Calculated properties

| compound | space group | system | measured | theory | result |
|---|---|---|---|---|---|
| Ca2CdAsP | Cmc2_1, no. 36 | - | - | DFT (r2SCAN) | net magnetic moment μ 0.00 Bohr magnetons per atom |
| CuHfF6 | I4/mmm, no. 139 | - | - | DFT (r2SCAN) | atomic volume 16.1 Å^3/atom |
| Sr2Mn3As2O2 | I4/mmm | - | - | r2SCAN+rVV10 | net magnetic moment μ 0.00 Bohr magnetons per atom |
| double perovskite Ba2LuNbO6 | - | - | - | hybrid DFT (HSE06) | calculated minimum direct band gap 4.59 eV; density 7.22 g/cm³; energy relative to the most stable decomposition products -59 meV per atom |
| CoF2 | P4_2/mnm, no. 136 | - | ordered moment = 2.57 μB (for Co, at a low temperature) | DFT (r2SCAN) | maximum local magnetic moment 2.59 μ_B; saturation magnetic polarisation Js 0.00 T; min(E_non-FM) − EFM -15.9 meV per magnetic atom |
| La2PtSi3 | Fmmm, no. 69 | - | - | DFT (r2SCAN) | atomic volume 22.0 Å^3/atom |
| SrPtZn2 | Cmcm, no. 63 | - | - | DFT (r2SCAN) | net magnetic moment μ 0.00 Bohr magnetons per atom |
| NiTcO3 | R-3, no. 148 | - | - | r2SCAN+rVV10 | energy relative to the most stable decomposition products 24 meV per atom |
| MoPO4 | Cmcm, no. 63 | - | - | DFT (r2SCAN) | calculated E_gap 1.90 eV |
| KScTe2 | R-3m, no. 166 | - | - | hybrid DFT (HSE06) | calculated minimum direct band gap 2.25 eV |
| HfTiAs | Pnma, no. 62 | - | - | DFT (r2SCAN) | enthalpy of formation -0.99 eV/atom |
| NaCuV2O6 | R3, no. 146 | - | - | DFT (r2SCAN) | enthalpy of formation -2.18 eV/atom |
| Li2RhPd4Al3 | R-3m, no. 166 | no spin | - | DFT (r2SCAN) | atomic volume 13.3 Å^3/atom |
| CaEu2(PO4)2 | R-3m, no. 166 | - | - | DFT (r2SCAN) | density 5.52 g/cm³; cohesive energy of the solid 5.86 eV/atom |
| ThCo11 | I41/amd | - | - | DFT (r2SCAN) | enthalpy of formation -0.07 eV/atom |
| KNi2AlO6 | P-31m, no. 162 | - | - | r2SCAN+rVV10 | modulus of rigidity 38 GPa; modulus of elasticity 97 GPa |